crystal & space group & case & expt. & theory & remark & result \\
\hline
PbSnFe & Ima2 & - & - & HSE & - & calculated band gap 0.00 eV \\
Pb3ZnS2Te2 & P3m1 & - & - & GW (G₀W₀@HSE06) & - & calculated band gap 1.64 eV \\
Ga$_{3}$Al$_{2}$N$_{3}$As$_{2}$ & C2 & -3% biaxial strain in the (001) plane & - & GGA-PBEsol & - & hole mass (harmonic mean over directions) 1.212 m_e; energy relative to the unstrained cell 18.64 meV/atom; mean in-plane stress, positive in tension -6.876 GPa \\
MoSi$_{3}$C$_{4}$ & Fmm2 & Aem2 order & - & HSE & doubtful: it includes the strain energy of another functional's geometry & energy relative to the Pmm2 order 12.21 meV/atom \\
La$_{5}$As$_{4}$Bi & R$\bar{3}$m & - & - & r²SCAN & - & calculated band gap 0.00 eV \\
CuInSb & F$\bar{4}$3m & - & - & r²SCAN & - & calculated band gap 0.00 eV \\
3R-niobium disulfide & - & - & - & rev-vdW-DF2 & doubtful: the average over energy may be far from the value at the Fermi level itself, and can even change the other way & density of states within about 0.2 eV of the Fermi level 0.935 states/eV per atom \\
cubic perovskite SrTaO3 & Pm-3m & +4.5% biaxial strain in the (110) plane, other dimensions held & - & PET-MAD-S 1.6 (machine-learned potential) & - & energy relative to the unstrained cell 60.86 meV/atom; mean in-plane stress, positive in tension 14.92 GPa \\
ordered Mg$_{1.5}$Hg$_{0.5}$Au & P4/mmm & - & - & PET-OMat-S (machine-learned potential) & - & volume 19.1 Å³ per atom \\
In$_{3}$Co$_{3}$Pd$_{2}$ & P$\bar{6}$2m & - & - & GGA-PBEsol & - & density of states within about 0.2 eV of the Fermi level 1.146 states/eV per atom; spin polarisation near the Fermi level -70.60 %; largest spin moment on one atom 1.379 μB \\
Al$_{4}$Ag$_{2}$PtIr & P4mm & +3% uniaxial strain along [100] & - & MACE-MPA-0 (machine-learned potential) & - & energy relative to the unstrained cell 3.002 meV/atom; uniaxial stress, positive in tension 1.806 GPa \\
Rh3Zn & Imm2 & - & - & v2-sregTM & - & density of states within about 0.2 eV of the Fermi level 0.710 states/eV per atom; mean Fermi velocity 4.139 10⁵ m/s \\
Ga$_{4}$CaO$_{7}$ & C2/c & +1.5% shear strain between [100] and [010] & - & PET-OMat-S+D3(BJ) (machine-learned potential) & - & energy relative to the unstrained cell 0.199 meV/atom; shear stress 0.331 GPa \\
ZnCu2Al2Se6 & P1 & - & - & PBEsol+DMFT & - & calculated band gap 0.00 eV \\
CuEuSF & P4/nmm & +1% uniaxial strain along [001] & unstrained CuEuSF (P4/nmm): a = 3.949, c = 8.642 Å (diffraction) & GGA-PBEsol & - & lattice constant a 3.822 Å; lattice constant c 8.551 Å; density 7.086 g/cm³; mean distance to the nearest neighbour 2.417 Å; shortest distance from S to its first shell of neighbours 2.388 Å; longest distance from S to its first shell of neighbours 2.388 Å \\
LiCoBa$_{2}$N & P4/mmm & on the lattice of Ba2CoAgN & - & r²SCAN & - & elastic constant C33 215.0 GPa; elastic constant C44 17.95 GPa; Poisson's ratio (Hill average) 0.277; longitudinal speed of sound in a polycrystal 4.196 km/s; transverse speed of sound in a polycrystal 2.329 km/s; elastic Debye temperature 268.8 K \\
ZnPbTe$_{2}$ & R3m & -1% biaxial strain in the (0001) plane & - & DD-r²SCANH & - & calculated band gap 1.39 eV \\
Pb$_{2}$Mg$_{2}$S$_{3}$Se & Cmm2 & - & - & GAM & - & lowest optical phonon at the zone centre (negative if imaginary) 42.95 cm⁻¹ \\
Cd$_{4}$Mg$_{4}$S$_{7}$Se & P3m1 & - & - & PET-OMat-S+D3(BJ) (machine-learned potential) & - & formation energy -1.05 eV per atom \\
cadmium stannate & Pbam & - & - & SevenNet-l3i5 (machine-learned potential) & - & formation energy -1.32 eV per atom \\
Zn2Ge2PAs3 & P1 & +2% uniaxial strain along [100] & - & GGA-PBEsol & - & volume 22.0 Å³ per atom \\
tetragonal yttrium dicarbide & I4/mmm & - & - & vdW-DF & - & density of states within about 0.2 eV of the Fermi level 0.257 states/eV per atom; mean Fermi velocity 9.218 10⁵ m/s \\
Al$_{2}$Mg$_{6}$Sr & P4/mmm & - & - & LDA & doubtful & density of states within about 0.2 eV of the Fermi level 0.401 states/eV per atom \\
Ni$_{4}$HfP$_{2}$ & P4$_{2}$/mnm & - & - & GGA-PBE & - & volume 12.2 Å³ per atom \\
Ca$_{2}$Mg$_{2}$CsAs$_{3}$ & Pmmm & - & - & GGA-PBEsol & - & electron effective mass 0.17 electron masses \\
Co$_{2}$Ir$_{3}$W & C2/m & -2.25% uniaxial strain along [001] & - & GGA-PBEsol & - & density of states within about 0.2 eV of the Fermi level 1.140 states/eV per atom; spin polarisation near the Fermi level -22.09 %; largest spin moment on one atom 1.038 μB; energy relative to the unstrained cell 6.167 meV/atom; uniaxial stress, positive in tension -6.465 GPa \\
tungsten mononitride & P6$_{3}$mc & +1.6% biaxial strain in the (0001) plane & - & r²SCAN & - & density of states within about 0.4 eV of the Fermi level 0.344 states/eV per atom; mean in-plane stress, positive in tension 9.642 GPa \\
GeBi$_{2}$Se$_{2}$Te$_{2}$ & R$\bar{3}$m & - & - & PET-MAD-S 1.6 (machine-learned potential) & - & volume 28.6 Å³ per atom \\
bromoform (CHBr$_{3}$) & P6$_{3}$ & at 2 GPa & - & r²SCAN & doubtful & hole mass (harmonic mean over directions) 2.805 m_e \\
Ge$_{7}$C & Pmm2 & - & - & PET-OMat-S (machine-learned potential) & without LO-TO splitting & highest zone-center phonon 568 cm⁻¹ \\
SnAu$_{2}$Sc & R$\bar{3}$m & - & - & BEEF-vdW & - & density of states within about 0.4 eV of the Fermi level 0.378 states/eV per atom \\
Ni$_{5}$Co$_{3}$ & I$\bar{4}$m2 & - & - & GGA-PBEsol & - & magnetic moment 1.04 μB per atom \\